DFT results

compound  symmetry  case  expt.  functional  remark  result
Mg<sub>5</sub>Pd<sub>4</sub>Ni intermetallic  P4/mmm, No. 123  (110) surface plane, 8.5 Å thin film  -  DFT-LDA  doubtful: it includes the strain energy of another functional's geometry  surface energy per unit area 1.55 J/m2
SrTeO<sub>4</sub>  Pbcn, No. 60  (001) surface plane, 7.6 Å thin film  -  HSE06 hybrid DFT  -  theoretical band-gap energy 4.05 eV
MgZr<sub>4</sub>Rh<sub>5</sub> intermetallic  P4/mmm, No. 123  (101) surface plane, 12.7 Å thin film  -  r2SCAN+rVV10  -  work function 3.61 eV
HfAu<sub>2</sub>Al intermetallic  P6<sub>3</sub>/mmc, No. 194  (10-10) surface plane, 3.8 Å thin film  -  BEEF-vdW  doubtful: it includes the strain energy of another functional's geometry  surface energy per unit area 1.49 J/m2
Zr3VIn2C2  P3m1  B substituting for C (next to 3 V and 3 Zr), 1 in 8  -  r2SCAN meta-GGA  doubtful: the cells may be in different spin or electronic states, so their differences needn't come from the stated change  D(E) averaged from about 0.4 eV below to about 0.4 eV above E<sub>F</sub> 0.367 states/eV per atom; net magnetic moment of the simulation cell (spin only) 1.633 Bohr magnetons
Sr6PtNi  P-31c  -  -  BEEF-vdW  -  D(E) averaged from about 0.4 eV below to about 0.4 eV above E<sub>F</sub> 0.679 states/eV per atom
ScZrGe  P4/nmm  (001) surface, 15.0 Å film  -  DFT-LDA  doubtful: it includes the strain energy of another functional's geometry  surface energy per unit area 1.10 J/m2
MnCoTe2  P-4m2  -  -  r2SCAN+rVV10  -  D(E) averaged from about 0.2 eV below to about 0.2 eV above E<sub>F</sub> 0.702 states/eV per atom; Fermi velocity averaged over the Fermi surface 3.546 10⁵ m/s; spin polarization ratio near the Fermi energy -10.83 %; maximum atom-resolved spin moment 3.742 Bohr magnetons
MoInO<sub>4</sub> (molybdenum indium oxide)  Cmmm, No. 65  (010) surface plane, 13.6 Å thin film  -  vdW-DF-C09  -  total magnetic moment per atom 0.13 μB/atom
Ca2Pt3AuGe4  C222  In substituting for Ge (site 1 of 3), 1 in 12  -  DFT (PBEsol)  -  energy of substitution 0.29 eV
PbSe<sub>2</sub> (lead selenide)  I4/mcm, No. 140  Ir<sub>Pb</sub>, 1/8 substitution  -  r2SCAN+rVV10  -  energy of substitution 2.43 eV
Nb4VN5  P-6m2  O substituting for N (site 2 of 3), 1 in 20  -  optB88-vdW  doubtful: it includes the strain energy of another functional's geometry  energy of substitution -1.42 eV
wurtz-stannite Ag<sub>2</sub>CdSiS<sub>4</sub>  -  Ga<sub>Si</sub>, 1/4 substitution  undoped Ag2CdSiS4 (Pmn21): band gap = 2.56 eV (powder, diffuse reflectance)  r2SCAN meta-GGA  -  theoretical largest energy gap near the Fermi level 1.538 eV; theoretical gap between the highest occupied and lowest unoccupied levels 0.000 eV
AlB2-type TaB2  P6/mmm  Y substituting for Ta, 12.5% Y  -  LAK  -  D(E) averaged from about 0.4 eV below to about 0.4 eV above E<sub>F</sub> 0.300 states/eV per atom
BaIrNiSi<sub>2</sub> (barium iridium nickel silicide)  I-4m2, No. 119  (100) surface plane, 8.0 Å thin film  -  r2SCAN+rVV10  -  D(E) averaged from about 0.2 eV below to about 0.2 eV above E<sub>F</sub> 0.503 states/eV per atom
MgZrN2  I41/amd  (110) surface, 11.0 Å film  -  r2SCAN meta-GGA  -  theoretical min. direct gap 1.247 eV
Mn5Rh  P-62m  (10-10) surface, 11.3 Å film  -  HSE06 hybrid DFT  -  D(E) averaged from about 0.2 eV below to about 0.2 eV above E<sub>F</sub> 0.757 states/eV per atom
Cu<sub>2</sub>CrSe<sub>4</sub> (copper chromium selenide)  -  Bi<sub>Cu</sub> in a sheet, 1/8 substitution  -  DFT (PBEsol)  -  net magnetic moment of the simulation cell (spin only) 2 Bohr magnetons; maximum atom-resolved spin moment 0.911 Bohr magnetons
V<sub>8</sub>Ga<sub>2</sub>PbSi (vanadium gallium lead silicide)  I4/mmm, No. 139  -  -  DFT (PBEsol)  -  power reflection coefficient at 589 nm 55.28 %; n at 589 nm 4.376; n at 193 nm 1.607; Im(ñ) at 193 nm 2.527
Ti<sub>3</sub>W intermetallic  Cmcm, No. 63  -  -  HSE06 hybrid DFT  -  D(E) averaged from about 0.4 eV below to about 0.4 eV above E<sub>F</sub> 1.018 states/eV per atom
Nb<sub>2</sub>Ru<sub>2</sub>Au intermetallic  P4/mbm, No. 127  Ru<sub>Nb</sub> (q = 0), 30-site supercell, all Δμ = 0 relative to the elemental phases  -  PET-OMat-S (machine-learned potential)  -  defect formation energy 1.25 eV
Sr<sub>2</sub>Fe<sub>3</sub>O<sub>3</sub>S<sub>2</sub>  Pbam, No. 55  v<sub>O</sub> (q = 0) (6-fold site), supercell size: 40 atoms  -  HSE06 hybrid DFT  -  D(E) averaged from about 0.4 eV below to about 0.4 eV above E<sub>F</sub> 0.049 states/eV per atom; spin polarization ratio near the Fermi energy -98.42 %; net magnetic moment of the simulation cell (spin only) 46 Bohr magnetons; maximum atom-resolved spin moment 3.438 Bohr magnetons
LaSbO<sub>4</sub>  C2/c, No. 15  (001) surface plane, 10.2 Å thin film  -  r2SCAN+D4  -  surface energy per unit area 1.30 J/m2
IrAg<sub>2</sub>Zn<sub>8</sub> intermetallic  Immm, No. 71  (001) surface plane, 17.0 Å thin film  -  DFT-LDA  -  work function 3.99 eV
Y2BiTe  R-3m  -  -  DFT-LDA  -  D(E) averaged from about 0.4 eV below to about 0.4 eV above E<sub>F</sub> 0.439 states/eV per atom
TaW3S8  Imm2  As substituting for S (site 4 of 4), 1 in 16  -  DFT-LDA  doubtful: it includes the strain energy of another functional's geometry  energy of substitution 2.28 eV
TaNb<sub>11</sub> intermetallic  Immm, No. 71  (001) surface plane, 14.8 Å thin film  -  vdW-DF2  doubtful: it includes the strain energy of another functional's geometry  surface energy per unit area 2.06 J/m2
ZrTaCSn  P-3m1, No. 164  N<sub>C</sub> (next to 6 Zr), 1/8 substitution  -  HSE06 hybrid DFT  -  D(E) averaged from about 0.4 eV below to about 0.4 eV above E<sub>F</sub> 0.328 states/eV per atom
ramsdellite-type TiO<sub>2</sub>  -  Ir<sub>Ti</sub>, 1/8 substitution  -  LDA+U  -  theoretical gap between the highest occupied and lowest unoccupied levels 0.000 eV
rhombohedral Ba<sub>2</sub>BiTaO<sub>6</sub>  -  Rh<sub>Ta</sub>, 1/4 substitution  -  vdW-DF-C09  -  net magnetic moment of the simulation cell (spin only) 1.997 Bohr magnetons; maximum atom-resolved spin moment 1.000 Bohr magnetons
PdTe4  Pmna  -  -  r2SCAN+SOC  -  D(E) averaged from about 0.4 eV below to about 0.4 eV above E<sub>F</sub> 0.474 states/eV per atom
PtCu<sub>5</sub> intermetallic  P2/m, No. 10  (001) surface plane, 12.5 Å thin film  -  MEAM (force field)  -  surface energy per unit area 1.09 J/m2